Simulation summary

When CdF2 (Fm-3m) is measured, the smallest direct gap is 8.4 eV. Calculations on cubic cadmium difluoride with DFT-HSE06 yield a calculated E<sub>g</sub> (direct) of 5.80 eV.
With DFT-r2SCAN, we obtain for Ta<sub>4</sub>Fr<sub>2</sub>O<sub>11</sub> (P-3m1) a calculated E<sub>g</sub> (direct) of 3.28 eV.
Calculations on Pa<sub>2</sub>SrO<sub>6</sub> (P6<sub>3</sub>/mcm) with DFT-HSE06 yield a calculated E<sub>g</sub> (direct) of 5.27 eV.
With DFT-HSE06, we obtain for BaLaCuS3 (Cmcm) a calculated E<sub>g</sub> (direct) of 2.49 eV.
Calculations on Cs<sub>4</sub>Sb<sub>2</sub>I<sub>3</sub>Cl<sub>9</sub> (P4/nmm) with HSEsol yield a calculated E<sub>g</sub> (direct) of 0.77 eV, a calculated band gap including spin-orbit coupling of 0.75 eV, a D<sub>calc</sub> of 3.82 g/cm3 and a ΔE vs. competing phases of 32 meV per atom.
Calculations on InPb<sub>2</sub>CsO<sub>6</sub> (Immm) with DFT-HSE06 yield a calculated E<sub>g</sub> (direct) of 2.51 eV.
With DFT-HSE06, we obtain for BiHgBaK (P4/nmm) a calculated E<sub>g</sub> (direct) of 1.25 eV.
Calculations on IrBiOS<sub>2</sub> (C2/m) with DFT-HSE06 yield a calculated E<sub>g</sub> (direct) of 1.62 eV.
With HSEsol, we obtain for Na<sub>2</sub>KAsS<sub>4</sub> (I-42m) a calculated E<sub>g</sub> (direct) of 3.13 eV, a D<sub>calc</sub> of 2.35 g/cm3 and a ΔE vs. competing phases of 2 meV per atom.
Calculations on Ba2Cd(BO3)2 (R-3m) with DFT-HSE06 yield a calculated E<sub>g</sub> (direct) of 4.96 eV, a D<sub>calc</sub> of 5.57 g/cm3 and a ΔE vs. competing phases of 10 meV per atom.
Calculations on Be<sub>2</sub>Li<sub>11</sub>N<sub>5</sub> (R3m) with DFT-HSE06 yield a calculated E<sub>g</sub> (direct) of 2.65 eV.
Calculations on Mn<sub>2</sub>LiCsSb<sub>2</sub> (I4mm) with DFT-HSE06 yield a calculated E<sub>g</sub> (direct) of 1.43 eV and a D<sub>calc</sub> of 4.56 g/cm3.
As measured, InSe (P63/mmc) has a band gap of 1.27 eV (300 K, optical absorption). Calculations on beta-indium(II) selenide with DFT-HSE06 yield a calculated E<sub>g</sub> (direct) of 1.08 eV.
Calculations on LuLiO<sub>2</sub> (C2/m) with DFT-r2SCAN yield a calculated E<sub>g</sub> (direct) of 4.78 eV.
Calculations on CaAl<sub>2</sub>O<sub>7</sub>B<sub>2</sub> (R32) with DFT-HSE06 yield a calculated E<sub>g</sub> (direct) of 6.53 eV.
With r²SCAN+rVV10, we obtain for Fe<sub>2</sub>Cu<sub>2</sub>Sr<sub>4</sub>O<sub>9</sub> (P4/mmm) a calculated E<sub>g</sub> (direct) of 1.09 eV.